DFT results

r²SCAN run on C15b ZrNi5 finished: lattice constant a = 6.646 Å; vs lab value: a = 6.72 Å
r²SCAN0 run on cubic Cs2SnI6 (Fm-3m, no. 225) finished: lattice constant a = 11.801 Å; vs lab value: a = 11.653 Å (powder, diffraction)
revTPSS run on celestine (SrSO4) finished: lattice constant a = 8.407 Å, lattice constant b = 5.367 Å, lattice constant c = 6.910 Å; vs lab value: a = 8.354, b = 5.346, c = 6.867 Å (diffraction, on the paper's own axes)
r²SCAN+rVV10 run on Mn5Si3-type Zr5Si3 (P6_3/mcm, no. 193) finished: lattice constant a = 7.981 Å, lattice constant c = 5.556 Å; vs lab value: a = 7.886, c = 5.558 Å (Mn5Si3 type)
HSE06+D3 run on A15 V3Sn (Pm-3n) finished: lattice constant a = 4.973 Å; vs lab value: a = 4.96 Å (beta-W type, polycrystal, X-ray diffraction)
MS2 run on wurtzite-stannite Cu2CdGeS4 (Pmn2_1, no. 31) finished: lattice constant a = 7.691 Å, lattice constant b = 6.526 Å, lattice constant c = 6.288 Å; vs lab value: a = 7.692, b = 6.555, c = 6.299 Å (diffraction, on the paper's own axes)
PBE0 run on hauerite (MnS2) (Pa-3) finished: lattice constant a = 6.106 Å; vs lab value: a = 6.109 Å (cubic)
revTPSS run on α-SrTa2O6 finished: lattice constant a = 11.073 Å, lattice constant b = 7.665 Å, lattice constant c = 5.628 Å; vs lab value: a = 11.013, b = 7.632, c = 5.621 Å (diffraction, on the paper's own axes)
MS2 run on α-Sc finished: lattice constant a = 3.286 Å, lattice constant c = 5.307 Å; vs lab value: a = 3.31, c = 5.25 Å (hcp (A3))
vdW-DF-cx run on colquiriite-type LiSrAlF6 finished: lattice constant a = 5.118 Å, lattice constant c = 10.262 Å; vs lab value: a = 5.084, c = 10.21 Å (LiCaAlF6 type)
GGA-PBE run on tetragonal LiBa4Ga5Se12 (P-42_1c, no. 114) finished: lattice constant a = 13.849 Å, lattice constant c = 6.585 Å; vs lab value: a = 13.591, c = 6.515 Å (93 K, diffraction)
r²SCANh run on hexagonal Ti2AlN (P6_3/mmc, no. 194) finished: lattice constant a = 2.964 Å, lattice constant c = 13.598 Å; vs lab value: a = 2.989, c = 13.614 Å (211 MAX phase)